DFT results

- LaYGa2O6 in R32, uniaxial strain ε = -1% along [0001]: GGA-PBEsol atomic volume 11 Å3/atom
- Hf2Ti2VSi3 in Pm: PET-OMat-S (machine-learned potential) atomic volume 17 Å3/atom
- CaSrTi2O6 in P4mm, biaxially strained by +3% in the (001) plane: GGA-PBE atomic volume 12 Å3/atom
- Y4P2Te3 in P-6m2: GGA-PBE atomic volume 31 Å3/atom
- Rb2CuBiF6 in P4/mmm: PET-MAD-S 1.6 (machine-learned potential) atomic volume 18 Å3/atom
- CoSnO3 in R-3: CHGNet 0.3.0 (machine-learned potential) atomic volume 12 Å3/atom
- Cu in Fm-3m: GGA-PBEsol atomic volume 11 Å3/atom; vs experiment: volume = 11.60 Å³/atom (diffraction)
- CdZrH6 in R-3m: GGA-PBEsol atomic volume 7 Å3/atom
- W, biaxially strained by +2% in the (001) plane: GFN1-xTB (tight binding) atomic volume 17 Å3/atom; vs experiment: unstrained W (Im-3m): volume = 15.85 Å³/atom (298 K, diffraction)
- ZrTi6N7 in R-3m, external pressure of 20 GPa: GFN1-xTB (tight binding) atomic volume 9 Å3/atom
- TiO2(B) in C2/m, -1.2% biaxial strain in the (010) plane: Buckingham (force field) atomic volume 12 Å3/atom; vs experiment: unstrained TiO2 (P42/mnm): volume = 10.41 Å³/atom (diffraction)
- LiFe2ZnAs2 in Pmma: PET-OMAD-S (machine-learned potential) atomic volume 14 Å3/atom
- VMoS5 in I4mm: PET-OMAD-S (machine-learned potential) atomic volume 29 Å3/atom
- PbTiO3 in Amm2: LDA atomic volume 12 Å3/atom; vs experiment: PbTiO3 (P4mm): volume = 12.68 Å³/atom (298 K, diffraction)
- Li2TaNbO6 in C2, biaxially strained by -2.25% in the (001) plane: MACE-MPA-0 (machine-learned potential) atomic volume 12 Å3/atom
- BaSb2 in P21/m, +1.5% biaxial strain in the (001) plane: GGA-PBEsol atomic volume 34 Å3/atom